rev-vdW-DF2 predicts that a neutral H vacancy in H2NiO2 [P-3m1] (under +0.75% of biaxial strain in the (0001) plane, 45-atom cell) has a net spin magnetisation per cell of 17 Bohr magnetons and a highest spin magnetic moment among all atomic sites of 1.565 Bohr magnetons.

rev-vdW-DF2 gives a two-dimensional (2D) nanosheet of BAs [P6<sub>3</sub>/mmc] (2 layers) an energy of cleavage of 0.32 J/m².

PBE gives the (010) surface of LuSc2N3 [Immm] (6.9 Å film) a surface energy per unit area of 1.16 J/m².

PBEsol gives HfSnO<sub>4</sub> [Cmmm] a unit-cell parameter a of 6.774 angstrom, a cell parameter along the b axis of 6.825 angstrom, a c of 3.195 angstrom, a mass density of 8.122 g cm⁻³, a ⟨d<sub>NN</sub>⟩ of 2.073 angstrom and a shortest interatomic distance d<sub>min</sub> of 2.068 angstrom.

LDA gives Li<sub>2</sub>N<sub>2</sub>S<sub>5</sub>O [C2] a theoretical bandgap energy of 0.00 eV.

r2SCAN gives the (10-10) face of Zr<sub>2</sub>AlN MAX phase (8.5 Å film) a density of electronic states g(E) within roughly 0.2 eV on either side of the Fermi level of 0.674 states/eV per atom.

PBEsol gives ordered HfSn<sub>0.25</sub>Ge<sub>0.25</sub>Si<sub>0.5</sub>O<sub>4</sub> [P-4m2] a mixing energy relative to Hf<sub>2</sub>SnSiO<sub>8</sub> and Hf<sub>2</sub>GeSiO<sub>8</sub> in the I-4m2 structure of 2.742 meV atom⁻¹.

PBEsol gives the (010) surface of ThReB4 [Cmmm] (9.5 Å film) a theoretical bandgap energy of 0.00 eV.

LDA gives a two-dimensional (2D) nanosheet of VSSe [P6<sub>3</sub>mc] (3 layers) an energy of cleavage of 0.40 J/m².

optB86b-vdW predicts that a neutral vacant silicon site (VSi) (4-fold site) in ordered Ge<sub>0.5</sub>Si<sub>2.5</sub>N<sub>4</sub> [R-3m] (28-atom cell) has a net spin magnetisation per cell of 0.002 Bohr magnetons and a highest spin magnetic moment among all atomic sites of 0.001 Bohr magnetons.

r2SCAN+rVV10 predicts that CaC2-type GdC<sub>2</sub> (remark: not the ground state) has a density of electronic states g(E) within roughly 0.2 eV on either side of the Fermi level of 0.264 states/eV per atom, a ⟨v<sub>F</sub>⟩ of 8.681 10⁵ m/s, a spin polarization near the Fermi level of -9.84 % and a highest spin magnetic moment among all atomic sites of 6.758 Bohr magnetons.

AM05 gives CoNiBr<sub>4</sub> [C2/m] a net magnetic moment μ of 0.83 μ_B/atom.

PBEsol gives the (010) face of Ta<sub>2</sub>O<sub>5</sub> [Pmmn] (6.5 Å film) an electron affinity χ of 3.77 eV. Experimentally, Ta2O5 (phase not stated) has an electron affinity of 3.2 eV.

PBE+rVV10L predicts that fcc Cu has a density of electronic states g(E) within roughly 0.4 eV on either side of the Fermi level of 0.303 states/eV per atom.

PBE predicts that a neutral vacant germanium site (VGe) (site 10 of 15) in ordered Ge<sub>0.9375</sub>Si<sub>0.0625</sub> [P3m1] (48-atom cell) has an average outward relaxation of the first-neighbor shell around the defect of -0.363 angstrom and a maximum host-atom displacement of 0.376 angstrom.

PBE predicts that BaYCu2O5 [P4/mmm] has a unit-cell parameter a of 3.892 angstrom and a c of 7.563 angstrom.

PBEsol predicts that Hg<sub>4</sub>Zn<sub>2</sub>SeS<sub>2</sub>Te<sub>3</sub> [Pm] has a mean separation ⟨d⟩ between selenium and its 4 closest neighbors of 2.613 angstrom and a mean separation ⟨d⟩ between sulfur and its 4 closest neighbors of 2.515 angstrom.

revTPSS gives AgLiCl<sub>2</sub> [R-3m] a theoretical bandgap energy of 2.56 eV.

PBE0@PBE predicts that the (110) surface of zinc-blende GaP [F-43m] (13.5 Å film) has an electron affinity χ of 3.84 eV. Experiment gives the (110) surface of GaP (F-43m) an electron affinity of 3.45 eV (single crystal, (110) face, cleaved surface, approximate preliminary value, photoemission).

r2SCAN predicts that a neutral vacant cobalt site (VCo) (4-fold site) in Hf<sub>4</sub>Co<sub>7</sub>Ge<sub>6</sub> [Im-3m] (34-atom cell) has a density of electronic states g(E) within roughly 0.4 eV on either side of the Fermi level of 0.481 states/eV per atom.

LDA gives the (110) face of B2 NiAl (14.2 Å film) a workfunction of 4.87 eV. In the lab, it shows a work function of 4.8 eV (single crystal, (110) face).

AM05 gives the (101) face of KFe<sub>2</sub>As<sub>2</sub> [I4/mmm] (3.6 Å film) a net magnetic moment μ of 0.87 μ_B/atom.

PBEsol predicts that a neutral Br vacancy in KSn2AsBr2 [P-6m2] (24-atom cell, from the pure elements) (remark: doubtful) has a defect formation energy of 2.27 eV.

PBEsol predicts that Au6AsPS6 [R3] has a total (electronic + ionic) dielectric constant of 12.2.